Simulation summary

EAM (force field) predicts that Al1 Pd1 [Pmmn] (lattice parameters set to NiAl values) (remark: doubtful: it relaxed to a cell whose proportions differ from the given one's by over 8%) has a lowest zone-center optical phonon frequency (negative if imaginary) of 121.7 1/cm.
r2SCAN meta-GGA predicts that Cr1 F5 Li2 O1 [Cm] has a ΔE<sub>f</sub> of -2.76 eV/atom.
N12 gives Sn6Si3Ge [R3m] (at 6 GPa) (remark: without LO-TO splitting) an ω<sub>max</sub>(Γ) of 394 1/cm.
r2SCAN meta-GGA predicts that NaAlAsH [P63mc] has an average volume per atom of 18.6 Å^3/atom.
r2SCAN meta-GGA gives C5 Si4 Ta1 [P3m1] an average volume per atom of 11.1 Å^3/atom.
r2SCAN+rVV10 predicts that Ba1 O8 V2 Zr1 [P-3m1] (remark: doubtful) has a directional harmonic mean hole mass ⟨1/m<sub>h</sub>*⟩⁻¹ of 2.091 m0.
GGA-PBEsol predicts that As1 Ga4 In1 N3 Sb1 [Cm] has a DOS near E<sub>F</sub> (about ±0.4 eV) of 0.117 states/eV per atom and a mixing enthalpy with respect to Cm InGa<sub>4</sub>As<sub>4</sub>Sb and Cm InGa<sub>4</sub>N<sub>4</sub>Sb of 90.91 meV atom⁻¹.
HSE06 hybrid DFT gives Ag1 Na1 Se4 Y2 [P2/m] (P = 1 GPa) a calculated minimum direct energy gap of 2.867 eV.
OFR2 gives Hf1 Pt2 Sr1 [P4/mmm] a DOS near E<sub>F</sub> (about ±0.2 eV) of 0.540 states/eV per atom and a mean Fermi speed of 5.078 10⁵ m/s.
r2SCAN meta-GGA predicts that Ni2 Si2 Zr1 [I4/mmm] has an average volume per atom of 13.6 Å^3/atom. In the lab, it shows a volume of 13.61 Å³/atom (diffraction).
PBEsol+SOC predicts that Gd2 In1 La1 [P4/mmm] (remark: not the ground state) has a magnetization M of 3.63 Bohr magnetons per atom.
vdW-DF predicts that Ca4 S1 Se7 Si2 [Pm] (biaxial ε<sub>∥</sub> = -0.8%, (100) plane) has an average volume per atom of 26.8 Å^3/atom.
rMGGAC predicts that GaS [Pnnm] (+1% uniaxial strain along [100]) (remark: doubtful: the run may have ended in a false, metastable or unconverged electronic or spin state) has a calculated minimum direct energy gap of 2.762 eV. As measured, unstrained GaS (P63/mmc) has a smallest direct gap of 2.79 eV (powder, diffuse reflectance).
GGA-PBEsol gives Sn1 Ta3 [Pm-3n] (uniaxially strained by -0.5% along [111]) an average volume per atom of 18.2 Å^3/atom. As measured, unstrained Sn1 Ta3 (Pm-3n) has a volume of 18.36 Å³/atom (diffraction).
GGA-PBEsol predicts that Fe4 Mg1 V1 [F-43m] (remark: doubtful) has a ΔE<sub>f</sub> of -0.02 eV/atom.
GGA-PBEsol predicts that Bi1 Mg1 O3 [R-3] (remark: doubtful) has a static dielectric constant of 22.0.
PET-OMat-S (machine-learned potential) predicts that Al2 Au1 Mg4 Pt3 [C2] has a Θ<sub>D</sub> (elastic) of 255.7 K.
r2SCAN+D3(BJ) predicts that 2H-NbS<sub>2</sub> [P6<sub>3</sub>/mmc] (+4.5% [1-100]/[0001] shear strain) has a lowest zone-center optical phonon frequency (negative if imaginary) of 28.29 1/cm.
HISS+SOC predicts that BaMgHg2Al2 [P-3m1] (on the lattice of BaMgAu2Al2) has a calculated E<sub>gap</sub> of 0.00 eV.
HISS predicts that Hf3 P4 [R-3m] has an average volume per atom of 17.9 Å^3/atom.
DFT-LDA gives Ca1 Ni3 Zn2 [P6/mmm] (lattice parameters set to CaNi<sub>3</sub>Al<sub>2</sub> values) a magnetization M of 0.00 Bohr magnetons per atom.
MACE-MPA-0 (machine-learned potential) gives Cr1 F6 Zn1 [R-3] (+2.4% [0001] uniaxial strain, lateral dimensions fixed) (remark: without LO-TO splitting) an ω<sub>max</sub>(Γ) of 559 1/cm.
PET-OMat-S (machine-learned potential) predicts that Fe1 Nb5 [P4/mmm] has an average volume per atom of 17.1 Å^3/atom.
SevenNet-l3i5 (machine-learned potential) predicts that PbFCl-type LaSeF has an average volume per atom of 20.8 Å^3/atom.
DFT-LDA gives Mg3 S1 Te2 [Cc] (biaxial ε<sub>∥</sub> = +0.75%, (001) plane) an average volume per atom of 28.7 Å^3/atom.
GGA-PBEsol predicts that ordered PbSe<sub>0.5</sub>Te<sub>0.5</sub> [P4/nmm] (biaxial ε<sub>∥</sub> = +0.8%, (001) plane) has an elastic strain energy of 1.664 meV atom⁻¹ and a mean in-plane normal stress in the tension-positive convention of 1.050 GPa.
optB88-vdW predicts that VPt [P4/mmm] (-1% uniaxial strain along [001]) (remark: without LO-TO splitting) has an ω<sub>max</sub>(Γ) of 228 1/cm.
PET-OMAD-S (machine-learned potential) gives In1 Mg2 Sr1 [F-43m] a lowest zone-center optical phonon frequency (negative if imaginary) of 108.3 1/cm.
r2SCAN+SOC predicts that Al8 As3 P4 Sb1 [P3m1] (uniaxially strained by -2.25% along [11-20]) has an elastic strain energy of 4.504 meV atom⁻¹ and an axial stress under uniaxial loading (tensile positive) of -2.888 GPa.
optB88-vdW predicts that Pb4SnSTe4 [R-3m] has an average volume per atom of 32.9 Å^3/atom.
GGA-PBEsol gives Ge2 Ni1 Pd1 [Pmc2<sub>1</sub>] (lattice parameters set to CoNiGe<sub>2</sub> values) a DOS near E<sub>F</sub> (about ±0.2 eV) of 0.268 states/eV per atom.
AM05 gives ordered Si<sub>0.25</sub>Ge<sub>0.75</sub>C [P-43m] an average volume per atom of 11.5 Å^3/atom.